DFT results

ordered Sb$_2$Se$_2$Te$_{0.5}$S$_{0.5}$ in P2/m, #10 by r²SCAN+D3(BJ) => maximum phonon frequency at Γ (simulation cell) 208.7 cm^-1, excess enthalpy over a mechanical mixture of R-3m Sb$_2$Se$_2$Te and R-3m Sb$_2$Se$_2$S 19.34 meV atom⁻¹
BiSeBr (bismuth selenide bromide) in P6$_3$mc, #186, ε$_{biax}$ = +1.5% in the (0001) plane by r²SCAN+D3(BJ) => computed E$_g$^dir 1.595 eV; vs expt.: BiSeBr (Pnma): smallest direct gap = 1.54 eV (film, room-temperature photoluminescence peak)